{"compound": "trigonal ordered In₀.₂₅Ga₀.₇₅Sb₀.₇₅As₀.₂₅", "space_group": "P3m1", "method": "HSE", "near-Fermi-level density of states (DOS, window half-width ≈ 0.2 eV) [states/eV per atom]": 0.025}
{"compound": "ζ′-Au₅Sn", "system": "P = 10 GPa", "method": "HSE", "near-Fermi-level density of states (DOS, window half-width ≈ 0.2 eV) [states/eV per atom]": 0.195}
{"compound": "Na3AgI3Br", "space_group": "Pm-3m", "method": "HSE", "lowest optical phonon frequency at Γ (imaginary shown as negative) [cm-1]": 15.37}
{"compound": "ZrV3", "space_group": "Fm-3m", "method": "r²SCAN", "ρ_calc [g/cc]": 6.572, "average nearest-neighbour interatomic distance [angstrom]": 2.716, "lattice constant a [angstrom]": 6.271, "mean bond length between the Zr site and its 8 nearest neighbours [angstrom]": 2.716}
{"compound": "In4Ga2P3Bi3", "space_group": "Pmm2", "method": "r2SCAN+D4", "ΔH_f [eV atom⁻¹]": -0.13}
{"compound": "orthorhombic YAlSi", "space_group": "Cmcm", "method": "r²SCAN", "cell volume per atom [Å³ per atom]": 22.0, "experimental value": "volume 19.57 Å³/atom (diffraction)"}
{"compound": "1T-HfTe₂", "space_group": "P-3m1", "system": "P = 1 GPa", "method": "r2SCAN+D3(BJ)", "cell volume per atom [Å³ per atom]": 29.7}
{"compound": "Nb3B4", "space_group": "Immm", "system": "+3% shear strain between [010] and [001]", "method": "PET-OMat-S (machine-learned potential)", "remark": "without LO-TO splitting", "highest-frequency Γ mode without LO–TO splitting [cm-1]": 736}
{"compound": "cubic MnV₄W", "space_group": "F-43m", "method": "HSE", "near-Fermi-level density of states (DOS, window half-width ≈ 0.2 eV) [states/eV per atom]": 0.488, "spin polarization around the Fermi energy [%]": 74.80, "maximum local spin moment [μ_B]": 4.082}
{"compound": "rhombohedral CoAgCu₃", "space_group": "R3m", "method": "vdW-DF-C09", "remark": "doubtful: it includes the strain energy of another functional's geometry", "ΔH_f [eV atom⁻¹]": 0.21}
{"compound": "ZrZn", "space_group": "Pm-3m", "method": "WC", "remark": "doubtful", "mean magnitude of the group velocity on the Fermi surface [10⁵ m/s]": 2.939, "directionally averaged bare plasma frequency [eV]": 2.076}
{"compound": "V2Se3Te", "space_group": "P-6m2", "method": "HSE06+D3(BJ)", "cell volume per atom [Å³ per atom]": 20.0}